Simulation summary

formula	symmetry	system	theory	volume per atom [Å³/atom]	expt.
Hf2CAs	R3m	-	TPSS	15.8	-
tetranickel nitride	Pm-3m	-1.6% (001) biaxial strain	r²SCAN	9.9	-
Cu5Ge	R32	+0.8% (0001) biaxial strain	r²SCAN	12.1	-
full-Heusler TaFe2Al	Fm-3m	+0.8% biaxial strain in the (110) plane	EAM (force field)	13.7	-
L21 ScCu2In	-	-2% (001) biaxial strain	r²SCAN	15.9	unstrained ScCu2In (Fm-3m): volume = 16.09 Å³/atom (diffraction)
Pb2Hg2Zn3Te7	R3m	-	r2SCAN+rVV10	34.6	-
Mg3BeSeTe3	Pmm2	-	r2SCAN-L	28.6	-
HfSnS4	Cmmm	-	MACE-MPA-0 (machine-learned potential)	23.0	-